LaBi₃O₈ (Cm), +4.5% biaxial (100) strain at constant perpendicular cell length; r2SCAN meta-GGA (remark: doubtful); mh* (harmonic average over directions) 2.737 mₑ; E(ε) − E(0) 36.60 meV per atom
FePS₃, sheet; WC; calculated bandgap 0.0 eV
Ta2W2SSe7 (P3m1); rev-vdW-DF2; electronic density of states near the Fermi level (within about 0.4 eV) 0.356 states/eV per atom
ordered Mg₀.₇₅Zn₀.₂₅O (Pmmm), ε_[100] = -3%, uniaxial; WC; V/N 9 Å³ per atom
WS₂ (P6₃/mmc), (0001)-plane biaxial strain: -1%; PBE+D3(BJ); lowest q = 0 optical phonon frequency ν_opt (minus sign if imaginary) 30.65 1/cm; ε∞ (isotropic average) 11.54; direction-averaged n(0) 3.397; vs experiment: unstrained WS2 (3R, R3m): electronic permittivity 6.8 (along c, 77 K, derived from reflectance at 0.83 um, liquid-nitrogen temperature); unstrained WS2 (P63/mmc): refractive index 3.75 (at 1550 nm, in the basal plane, spectroscopic ellipsometry)
SnZr₂WS₈ (P3m1); GFN1-xTB (tight binding) (remark: doubtful: it relaxed to a cell whose proportions differ from the given one's by over 8%); V/N 19 Å³ per atom
K₂TaVO₆ (Amm2); MACE-MPA-0 (machine-learned potential); V/N 13 Å³ per atom
Ni₂PdSn (F-43m), lattice parameters set to Ni₂CuSn values; DFT (PBE); calculated bandgap 0.0 eV
ordered PtGe₀.₂₅Si₀.₇₅ (Pm), lattice parameters set to Ni₄GeSi₃ values; DFT (PBE); electronic density of states near the Fermi level (within about 0.2 eV) 0.189 states/eV per atom
Hf₄W₂BN (P-3m1); DFT (PBE); ΔHf -0.3 eV atom⁻¹
ordered Mg₀.₅Hg₀.₅Cl₂ (P-4m2), at a pressure of 1 GPa; PBE+D3(BJ); V/N 24 Å³ per atom
rock-salt ScN (Fm-3m); DFT (PBE); modulus of rigidity (Hill average) 156.2 GPa; E_VRH 371.3 GPa; single-crystal elastic constant C11 387.0 GPa; single-crystal elastic constant C12 105.0 GPa; single-crystal elastic constant C44 167.2 GPa; VRH Poisson's ratio 0.189